DFT results

| compound | space group | case | expt. | theory | remark | result |
|---|---|---|---|---|---|---|
| rock-salt LiBr | Fm-3m | - | density 3.47 g/cm³ (single crystal, 298 K), a = 5.501 Å (300 K) | PBEsol | - | D_calc 3.643 g/cm3; average nearest-neighbor distance ⟨d_NN⟩ 2.705 Å; lattice parameter along the a axis 5.410 Å; average of the 6 shortest interatomic distances from the Li site 2.705 Å |
| LaRuGa | P4/nmm, No. 129 | - | - | r2SCAN | - | average volume per atom 23.0 A^3/atom |
| fluoroperovskite CsCaF3 | - | - | - | PBEsol0 | - | calculated minimum direct band gap 9.936 eV |
| wurtzite MgSe | - | - | - | PET-OMAD-S (machine-learned potential) | - | C44 10.35 GPa; Poisson's ratio ν_H in the Hill approximation 0.393; polycrystalline longitudinal elastic wave velocity v_l 4.409 km s⁻¹; transverse sound velocity v_t of the polycrystalline aggregate 1.852 km s⁻¹; Debye temperature Θ_D from the average sound velocity 210.1 K |
| cubic CdF2 | - | -1.6% (001) biaxial strain | unstrained CdF2 (Fm-3m): density 6.382 g/cm³ (293 K) | PBEsol | - | D_calc 6.492 g/cm3; average nearest-neighbor distance ⟨d_NN⟩ 2.321 Å; smallest first-neighbour distance of cadmium 2.321 Å; longest Cd–neighbour distance in the first coordination sphere 2.321 Å; lattice strain Δd/d_0 of the (001) planes 1.323 % |
| Al2PSb | P-4m2, No. 115 | - | - | PBE+D3(BJ) | - | calculated minimum direct band gap 0.631 eV |
| GeSi7 | P-4m2, No. 115 | - | - | PBEsol | - | lattice parameter along the a axis 3.862 Å; lattice constant c 10.92 Å; D_calc 2.745 g/cm3; average nearest-neighbor distance ⟨d_NN⟩ 2.360 Å |
| YB2 | I4/mmm, No. 139 | - | YB2 (AlB2 type, P6/mmm): density 5.05 g/cm³ (calculated from lattice parameters) | r2SCAN | - | D_calc 3.865 g/cm3; average nearest-neighbor distance ⟨d_NN⟩ 1.886 Å; lattice parameter along the a axis 3.756 Å; lattice constant c 6.732 Å; avg. 1NN shell distance (B site) 1.528 Å |
| AgIn3 | P-3m1, No. 164 | - | - | AM05 | - | average volume per atom 23.2 A^3/atom |
| zinc-blende GaP | F-43m | -2.4% biaxial strain in the (001) plane | unstrained GaP (F-43m): band gap 2.26 eV (300 K) | GW (G0W0 from PBE) | - | calculated VBM–CBM gap 1.80 eV |
| LiBC | P63/mmc | at 6 GPa | - | PBE+D3 | - | calculated VBM–CBM gap 0.86 eV |
| Mg3S2 | R32, No. 155 | - | - | PBEsol | without LO-TO splitting | top zone-centre optical mode 283 cm-1 |
| CsCl-type RhAl | - | - | - | PBEsol | - | average volume per atom 13.1 A^3/atom |
| AlN | - | +2% (0001) biaxial strain | unstrained AlN (P63mc): thermal conductivity 170 W/(m K) (packaging material), thermal conductivity 285 W/(m K) (295 K) | PET-OMat-S (machine-learned potential) | - | average lattice thermal conductivity at 300 K 213.1 W m⁻¹ K⁻¹; κ_lat ⊥ c at 300 K 217.7 W m⁻¹ K⁻¹; c-axis lattice thermal conductivity at 300 K 203.8 W m⁻¹ K⁻¹; average κ_L at 300 K (isotopically pure) 213.2 W m⁻¹ K⁻¹ |
| FeSe2 | Pnnm, No. 58 | keeping the FeTe2 lattice | - | PBEsol | - | spin polarization near the Fermi level -53.56 %; maximum atom-resolved spin moment 1.937 μ_B |
| bcc V | - | +0.75% (110) biaxial strain | unstrained V (Im-3m): plasma energy 4.92 eV (from infrared Drude fit, optical) | PBEsol | - | DOS near E_F (about ±0.2 eV) 1.710 states/eV per atom; average band velocity magnitude at E_F 4.070 10⁵ m/s; orientationally averaged unscreened plasma frequency 8.380 eV; orientation-averaged ρλ product 3.393 10⁻¹⁶ Ω m²; strain energy per atom 0.756 meV/atom; mean in-plane stress σ_∥ (positive = tensile) 1.278 GPa |